crystal	symmetry	case	functional	remark	result	measured
rhombohedral InNi3Al2	R-3m, No. 166	-	PET-OMat-S (machine-learned potential)	-	bulk modulus K 126 GPa	-
tetragonal RuMoTaV	P4mm, No. 99	-	DFT (PBEsol)	-	room-temperature resistivity 12.9 uOhm cm	-
monoclinic NbW2TiC2	Pm, No. 6	-	DFT (PBEsol)	-	frequency of the lowest Γ-point optical mode (negative values denote imaginary frequencies) 137.6 cm^-1; EPC constant λ 0.312; electron mean free path at 300 K 8.482 nm	-
trigonal GaIn2NAs2	P3m1, No. 156	-	r2SCAN meta-GGA	-	average volume per atom 21.9 Å^3/atom	-
tetragonal ordered Mn2RuAl1.5Ga1.5	I4/mmm, No. 139	-	r²SCAN+rVV10	doubtful: the cell and its end members may not have kept one structure	ΔE_mix vs. P4/mmm Mn2RuAl3 and P4/mmm Mn2RuGa3 4.804 meV per atom	-
rhombohedral moly disulfide	-	under +1.2% shear between [1-100] and [0001]	HSE06+D3	-	frequency of the lowest Γ-point optical mode (negative values denote imaginary frequencies) 301.0 cm^-1	-
trigonal SrMg2SbBi	P3m1, No. 156	-	PET-OMAD-S (machine-learned potential)	-	Hill shear modulus 22.62 GPa; modulus of elasticity (Hill average) 56.05 GPa; elastic stiffness constant C11 66.94 GPa; elastic stiffness constant C12 21.94 GPa; elastic stiffness constant C13 22.33 GPa; elastic stiffness constant C33 55.67 GPa	-
orthorhombic Ru3CoY2P4	C222, No. 21	-	PET-OMat-S (machine-learned potential)	-	bulk modulus K 155 GPa	-
zincblende gallium mononitride	-	biaxial ε∥ = -3%, (110) plane	rMS-RPBEl	-	energy relative to the unstrained structure 29.07 meV per atom; mean in-plane stress σ∥ (positive = tensile) -13.23 GPa	-
tetragonal Au4Rh4Pt	I4/mmm, No. 139	-	DFT (PBEsol)	-	degree of spin polarisation around EF -9.64 %; Hill shear modulus 66.25 GPa; modulus of elasticity (Hill average) 180.7 GPa; elastic stiffness constant C11 323.3 GPa; elastic stiffness constant C12 144.8 GPa; elastic stiffness constant C13 193.6 GPa	-
hexagonal ordered Ba0.875Ca0.125O	P-6m2, No. 187	-	rigid-ion Morse (force field)	-	average volume per atom 19.9 Å^3/atom	-
WO2	Fm-3m	-	DFT-LDA	-	electronic density of states near the Fermi level (within about 0.2 eV) 1.330 states/eV per atom; mean magnitude of the group velocity on the Fermi surface 2.206 10⁵ m/s	-
LiBaBO3	C2/m	-	DFT (PBEsol)	-	average volume per atom 12.1 Å^3/atom	LiBaBO3 (P21/c): volume 12.51 Å³/atom (diffraction)
triclinic Hg5CdS2Se4	P1, No. 1	biaxial ε∥ = +1%, (001) plane	DFT (PBEsol)	-	frequency of the lowest Γ-point optical mode (negative values denote imaginary frequencies) 22.60 cm^-1	-
TiNbRu3Ga	Amm2	-3% uniaxial strain along [001]	DFT (PBEsol)	-	average volume per atom 14.2 Å^3/atom	-
BiAsTe2S	P2/m	-	DFT-LDA	doubtful: it includes the strain energy of another functional's geometry	E_form -0.16 eV/atom	-
cubic In8Au3Ni	Pm-3m, No. 221	-	DFT-LDA	-	electronic density of states near the Fermi level (within about 0.4 eV) 0.352 states/eV per atom; maximum zone-centre phonon frequency ω_max of the modelled cell 191.6 cm^-1	-
hexagonal AlCuLu	P6_3mc, No. 186	constrained to the LuCuSn lattice	DFT (PBEsol)	-	ρλ product along [001] 7.271 10⁻¹⁶ Ω m²	-
orthorhombic InSc3B4	Pmmm, No. 47	-	DFT (PBEsol)	without LO-TO splitting	highest optical phonon frequency at Γ 819 cm^-1	-
tetragonal ordered Ta0.25Nb1.75Mo	I4/mmm, No. 139	-	r2SCAN meta-GGA	-	E_form -0.09 eV/atom	-
tetragonal NbCsNa2O4	I-42m, No. 121	(001)-plane biaxial strain: -3%, cell clamped out of plane	r2SCAN meta-GGA	-	static εr 5.9	-
Mg5SSe4	Immm	+3.6% uniaxial strain along [010]	r2SCAN meta-GGA	without LO-TO splitting	highest optical phonon frequency at Γ 330 cm^-1	-
cubic InAgNiMg	F-43m, No. 216	-	r2SCAN meta-GGA	-	room-temperature resistivity 7.5 uOhm cm	-
Sc4GaN5	R-3m	-	HLE17	-	calculated minimum direct band gap 1.743 eV	-
Zr4Si3Ge5	Cm	-	DFT (PBEsol)	-	electronic density of states near the Fermi level (within about 0.4 eV) 0.308 states/eV per atom; Hill shear modulus 88.57 GPa; modulus of elasticity (Hill average) 215.1 GPa; maximum zone-centre phonon frequency ω_max of the modelled cell 367.1 cm^-1; ΔE_mix vs. Cmcm ZrSi2 and Cmcm ZrGe2 14.44 meV per atom; polycrystalline Poisson's ratio ν (Hill average) 0.214	-
monoclinic LuYLi6As4	C2/m, No. 12	biaxial ε∥ = +3%, (100) plane	r2SCAN meta-GGA	-	energy relative to the unstrained structure 13.90 meV per atom; mean in-plane stress σ∥ (positive = tensile) 4.105 GPa	-
hexagonal GaPtLa	P6_3/mmc, No. 194	-	r2SCAN meta-GGA	-	average volume per atom 22.8 Å^3/atom	-
Ta7In	Fm-3m	-	DFT-LDA	doubtful: the average over energy may be far from the value at the Fermi level itself, and can even change the other way	electronic density of states near the Fermi level (within about 0.2 eV) 1.189 states/eV per atom	-
monoclinic KSbS	P2_1/m, No. 11	-	MACE-MPA-0 (machine-learned potential)	-	average volume per atom 36.0 Å^3/atom	-
monoclinic hafnium molybdate	C2/c, No. 15	under uniaxial strain of +3% in the [100] direction, other dimensions fixed	HSE06 hybrid DFT	-	calculated VBM–CBM gap 4.37 eV	-
rhombohedral GaCuSi2O6	R32, No. 155	-	HSE06 hybrid DFT	-	average volume per atom 8.3 Å^3/atom	-
cubic SrCaSi	F-43m, No. 216	-	DFT (PBEsol)	-	electron band mass 0.46 m0	-